Calculated properties

RuO2 in P42/mnm, +1% uniaxial strain along [001] by PBEsol -> average volume per atom 10 Å^3/atom [lab value: unstrained RuO2 (P42/mnm): volume = 10.46 Å³/atom (diffraction)]